compound  space group  case  method  remark  result  experimental value
Bi4Si3O12  I-43d, #220  iridium substitutional on silicon (Ir_Si), substituted fraction x = 1/6  revM11  -  calculated ε(lowest unoccupied) − ε(highest occupied) 7.936 eV; net spin magnetic moment per cell 3 Bohr magnetons; highest spin magnetic moment among all atomic sites 1.983 Bohr magnetons  -
RuAl2  #139  bismuth substitutional on aluminum, 1 in 18  r2SCAN  doubtful: two programs disagree under PBEsol  energy of substitution 3.94 eV  -
CaZn3Al (100)  I4mm, #107  8.3 Å slab  r2SCAN  -  average nearest-neighbor distance 2.639 Å; film thickness t from the outermost nuclear positions 6.866 Å; shortest interatomic distance d_min 2.478 Å  -
Ti3Ta2Nb2N7  Cm  neutral Ti vacancy (site 1 of 3), 42-atom cell  PBEsol  -  density of electronic states g(E) within roughly 0.4 eV on either side of the Fermi level 0.440 states/eV per atom  -
Ti2Ta2GeSi  P4mm, #99  -  r2SCAN  -  density of electronic states g(E) within roughly 0.4 eV on either side of the Fermi level 0.580 states/eV per atom  -
HfZr2TiO8  P-42m  neutral Li interstitial, 24-atom cell  LDA  -  net spin magnetic moment per cell 1 Bohr magnetons; highest spin magnetic moment among all atomic sites 0.417 Bohr magnetons  -
SnGe4Si9  R3m, #160  neutral germanium vacancy defect (Vac_Ge) (next to 1 Si and 3 Sn), supercell size: 42 atoms  r2SCAN  -  density of electronic states g(E) within roughly 0.4 eV on either side of the Fermi level 0.120 states/eV per atom  -
La2Au3AgAl4  C222, #21  -  BEEF-vdW  -  density of electronic states g(E) within roughly 0.4 eV on either side of the Fermi level 0.564 states/eV per atom  -
Ru2NiCuAl4 (100)  I4mm, #107  6.0 Å slab  HSE06  -  work function φ 4.74 eV  -
SnGeSTe  Pm, #6  neutral germanium vacancy defect (Vac_Ge), supercell size: 32 atoms, reference: pure elements  HSE06  doubtful: it includes the strain energy of another functional's geometry  E_f -0.93 eV  -
Ba2CaPt7Al2  R-3m, #166  neutral platinum antisite on the aluminum site (Pt_Al), supercell size: 48 atoms  r2SCAN  -  density of electronic states g(E) within roughly 0.4 eV on either side of the Fermi level 0.390 states/eV per atom  -
FeCo6Ni2  Immm  (001) surface, 10.5 Å film  SevenNet-l3i5 (machine-learned potential)  -  surface formation energy 2.13 J/m²  -
AuIn8Bi2  -  (100) film, about 8 Å thick (on the ordered crystal's own axes)  PBEsol  doubtful  density of electronic states g(E) within roughly 0.2 eV on either side of the Fermi level 0.613 states/eV per atom  -
BaSrCaPbSe4  P2/m, #10  -  r2SCAN  -  V/N 31.0 Å³/atom  -
Zr3AlN  -  (110)-oriented slab, approximately 10 Å thick, with In on the outermost Al sites  r2SCAN  -  density of electronic states g(E) within roughly 0.2 eV on either side of the Fermi level 0.776 states/eV per atom  -
IrSn4  P4/nbm, #125  -  PBEsol  -  V/N 22.7 Å³/atom  IrSn4 (I41/acd): volume = 22.66 Å³/atom (diffraction)